r2SCAN meta-GGA predicts that Al8CoPt2Ru5 [I4/mmm, #139] (+2% biaxial strain in the (100) plane) has a c-axis lattice parameter of 24.12 Å, a ρ of 8.929 g/cc, an average nearest-neighbor distance of 2.543 Å, a shortest bond length from Al to its first coordination sphere of 2.506 Å, a maximum distance from Al to its first-shell neighbors of 3.314 Å and an out-of-plane strain ε⊥ for the (100) orientation of -1.337 %.

DFT (PBEsol) predicts that Ga4Pd3Sr2Zn [P-4m2, #115] has an enthalpy of formation of -0.62 eV/atom.

r2SCAN meta-GGA gives a two-dimensional crystal of Se8Sn3Ti (-0.75% uniaxial strain in its plane, at right angles to a shortest lattice vector) a VBM depth below vacuum of 6.06 eV.

DFT (PBEsol) predicts that Mg2SSe2TeZn2 [Amm2, #38] has an effective mass of electrons of 0.16 m0.

GAM gives Au2Ni7 [P-31m, #162] a near-Fermi-level density of states (DOS, window half-width ≈ 0.2 eV) of 1.923 states/eV per atom, a spin polarisation near the Fermi level of -83.29 % and a largest single-site spin moment (m_max) of 0.737 μ_B.

DFT (PBEsol) predicts that CsTe5UZr [Pmma, #51] (+2.25% shear strain between [001] and [010]) has an average nearest-neighbor distance of 3.074 Å, a shortest bond length from Zr to its first coordination sphere of 2.890 Å and a maximum distance from Zr to its first-shell neighbors of 3.099 Å.

DFT (PBEsol) predicts that InAl5P3Sb3 [P3m1] has a near-Fermi-level density of states (DOS, window half-width ≈ 0.4 eV) of 0.091 states/eV per atom.

PBEsol+SOC predicts that MnGe4 [Fmmm] has a magnetic moment of 0.00 Bohr magnetons per atom.

DFT (PBEsol) gives C2Mn3Zn [P6_3/mmc, #194] (spins ferromagnetic) a C13 of 135.8 GPa, a C33 of 310.6 GPa, a C44 of 104.1 GPa, a largest single-site spin moment (m_max) of 1.906 μ_B, a Voigt-Reuss-Hill Poisson ratio ν_VRH of 0.273 and a longitudinal sound speed in the polycrystalline material of 6.765 km s⁻¹.

GLLB-SC gives F2O9Pb2Ti4 [C2/m, #12] (-1% biaxial strain in the (010) plane) a calculated band-gap energy of 4.11 eV. Experiment gives unstrained F2O9Pb2Ti4 (C2/m) an optical gap of 3.0 eV (at an unstated temperature, by diffuse reflectance spectroscopy).

PBEsol+D3(BJ) predicts that Ag2LaSi2Sr [Pmma, #51] (on the lattice of SrLaZn2Si2) has a near-Fermi-level density of states (DOS, window half-width ≈ 0.4 eV) of 0.496 states/eV per atom.

r²SCAN+rVV10 predicts that Lu4N4PdPt [Cmmm, #65] has a calculated band-gap energy of 0.00 eV.

DFT (PBEsol) predicts that CoNi6Pd [P-6m2, #187] has a ρ of 9.754 g/cc, an average nearest-neighbor distance of 2.464 Å, a unit cell dimension a of 4.998 Å, a c-axis lattice parameter of 4.072 Å and an average of the 12 shortest interatomic distances from the Co site of 2.496 Å.

PET-OMat-S (machine-learned potential) predicts that Ag6Pt [I4/mmm, #139] has a G_VRH of 27.88 GPa, a VRH Young's modulus of 76.64 GPa, a C11 of 153.0 GPa, a C12 of 63.53 GPa, a C13 of 91.32 GPa and a C33 of 116.7 GPa.

PET-OMat-S (machine-learned potential) gives MgZnC2N4 [R-3m] a bulk modulus B0 of 95 GPa.

rVV10 predicts that C2N2O6S2 [C2/c] (at 6 GPa) has an effective mass of electrons of 2.37 m0.

r2SCAN meta-GGA gives U3O8 [P-31m] (+5.4% shear strain between [1-100] and [11-20]) a magnetic moment of 0.18 Bohr magnetons per atom.

HSE06 hybrid DFT predicts that Lu3PBi2 [P-3m1] (-2.25% biaxial strain in the (0001) plane) has a calculated band-gap energy of 0.00 eV.

PET-MAD-S 1.6 (machine-learned potential) predicts that Al2GaIn5N4Sb4 [Pm, #6] (remark: without LO-TO splitting) has a maximum zone-center phonon frequency (no LO-TO splitting) of 682 cm^-1.

rev-vdW-DF2 gives cadmium selenide (CdSe) [R-3m, #166] a C33 of 26.90 GPa, a C44 of 9.30 GPa and a Voigt-Reuss-Hill Poisson ratio ν_VRH of 0.294. As measured, CdSe (P63mc) has a Poisson's ratio of 0.37.

DFT (PBEsol) predicts that Rb2CaMgSb2 [P-4m2] (-0.5% uniaxial strain along [001]) has a calculated min. direct gap of 1.278 eV.

r2SCAN meta-GGA predicts that MnRhTe [F-43m, #216] has a Debye temperature from elastic wave velocities of 236.8 K.

HSE06 hybrid DFT predicts that Hg2Ge2SeO [P21/m] has a strong optical absorption onset E_onset at 10 μm⁻¹ of 1.204 eV, a 589 nm reflectivity of 56.16 %, a refractive index at 589 nm of 4.917, an extinction coefficient k at 589 nm of 3.139, a refractive index at 193 nm of 1.281 and an extinction coefficient k at 193 nm of 1.782.

DFT (PBEsol) gives RuIr3O8 [Immm] a near-Fermi-level density of states (DOS, window half-width ≈ 0.4 eV) of 0.471 states/eV per atom.

optB86b-vdW gives BiInTe3 [R3m, #160] (remark: doubtful: it includes the strain energy of another functional's geometry) an enthalpy of formation of -0.22 eV/atom.

DFT (PBEsol) predicts that Cu3InSe6 [Cmmm] has an enthalpy of formation of -0.07 eV/atom.

r2SCAN meta-GGA predicts that parkerite-type Bi2Pd3Se2 (+1.5% uniaxial strain along [001]) has an average volume per atom of 22.4 Å^3/atom.

PBEsol+DMFT gives Co4NiRu [C2/m, #12] (on the lattice of RuIrCo4) a calculated band-gap energy of 0.00 eV.

HSE06 hybrid DFT predicts that titanium monotelluride (TiTe) [P-6m2, #187] has an average volume per atom of 20.7 Å^3/atom. In experiments on TiTe (P63/mmc), the volume is 20.34 Å³/atom (diffraction).

TM predicts that rhodium (Rh) [Fm-3m, #225] (+2.4% uniaxial strain along [111]) has a near-Fermi-level density of states (DOS, window half-width ≈ 0.2 eV) of 1.362 states/eV per atom, an average band velocity magnitude at EF of 5.831 10⁵ m/s, an E(ε) − E(0) of 12.25 meV atom⁻¹ and a longitudinal stress in uniaxial tension (+) or compression (−) of 11.61 GPa.

r2SCAN meta-GGA gives Mo2Nb3W6 [C2/m, #12] an average of the 8 shortest interatomic distances from the Nb site of 2.771 Å.

HSE06 hybrid DFT predicts that silica (SiO2) [Cc, #9] (+4.5% shear strain between [010] and [001]) has a calculated min. direct gap of 7.406 eV, an E(ε) − E(0) of 2.678 meV atom⁻¹ and a τ_shear of 1.239 GPa. In the lab, unstrained SiO2 (P42/mnm) shows an optical gap of 8.75 eV (single crystal, 290 K, optical absorption threshold).